Simulation summary

Calculations on monoclinic ordered ZnS0.5Se0.5 (#8) ([001]–[010] shear strain: +5.4%) with HSE06@PBE yield a calculated band-gap energy of 2.67 eV.
Calculations on tetragonal PbTiO3 (#99) (+2.4% biaxial strain parallel to (001)) with GW (G0W0@PBE) yield a calculated band-gap energy of 3.02 eV.
Calculations on rhombohedral La2CCl (#166) with PBE+D3(BJ) yield a calculated band-gap energy of 0.00 eV.
With PW91, we obtain for Fe2PtPd (Pmmm) a calculated band-gap energy of 0.00 eV.
Calculations on trigonal AlBN2 (#156) with DFT-PBE yield a calculated band-gap energy of 4.22 eV.
With DFT (LDA), we obtain for tetragonal ordered Zn0.5Hg0.5Te (#115) a calculated band-gap energy of 0.18 eV.
Calculations on monoclinic InScO3 (#12) with DFT-PBE yield a calculated band-gap energy of 2.99 eV.
With DFT-PBE, we obtain for Zn4SSeTe2 (Pm) (at 1.5 GPa) a calculated band-gap energy of 0.87 eV.
Calculations on trigonal Al3As2Sb (#156) (+1.5% strain applied along the [0001] axis) with r²SCAN+D3(BJ) yield a calculated band-gap energy of 0.99 eV.
Calculations on monoclinic Ga2Al2As3Bi (#6) (+0.5% strain applied along the [100] axis) with HSEsol (remark: doubtful: the step to a band edge, which was taken from another method's bands, may not hold here) yield a calculated band-gap energy of 0.00 eV.
Calculations on cubic Na3SbS4 (#217) with DFT-HSE06 yield a calculated band-gap energy of 3.15 eV.
Calculations on rhombohedral Li2TaNbO6 (#148) (-3% strain applied along the [11-20] axis) with RPBE yield a calculated band-gap energy of 2.75 eV.
With GW (G0W0@PBE), we obtain for SiGe (P-6m2) a calculated band-gap energy of 0.74 eV. Experiment gives Si0.5Ge0.5 (alloy, amorphous) an optical gap of 1.45 eV (film, hydrogenated a-Si,Ge:H, about 50 at.% Ge, glow discharge, Tauc plot).
With HSE06@PBE, we obtain for a sheet of In3GaSe3S a calculated band-gap energy of 2.47 eV.
With HSE06@PBE, we obtain for tetragonal YNbO4 (#119) a calculated band-gap energy of 3.83 eV. When YNbO4 (monoclinic fergusonite, C2/c) is measured, the band gap is 4.55 eV (powder, UV-vis diffuse reflectance).
With DFT-PBE, we obtain for a sheet of HfO2 a calculated band-gap energy of 4.90 eV.
Calculations on orthorhombic WIrO4 (#65) (-2.4% strain applied along the [010] axis) with revTPSS yield a calculated band-gap energy of 0.00 eV.
Calculations on tetragonal KLaSn2O6 (#121) (-2.25% biaxial strain parallel to (001)) with PBE+D3 yield a calculated band-gap energy of 2.04 eV.
With DFT-PBE, we obtain for trigonal Mg2HgS3 (#156) (constrained to the Cd2HgS3 lattice) a calculated band-gap energy of 0.65 eV.
With DFT-PBE, we obtain for cubic Sr2ZnMoO6 (#225) a calculated band-gap energy of 2.13 eV. In experiments on Sr2ZnMoO6 (I4/m), the band gap is 2.7 eV (powder, diffuse reflectance).
Calculations on triclinic Mo6PbSe4S4 (#2) (+1% biaxial strain parallel to (001)) with DFT-PBE yield a calculated band-gap energy of 0.00 eV.
Calculations on Pb3Sn2ZnS6 (P4mm) with HSEsol yield a calculated band-gap energy of 0.58 eV.
Calculations on monoclinic ZrSnS4 (#10) (P = 2 GPa) with PBE+D3(BJ) yield a calculated band-gap energy of 0.00 eV.
With r²SCAN+rVV10, we obtain for In4S3Te3 (R3m) a calculated band-gap energy of 0.00 eV.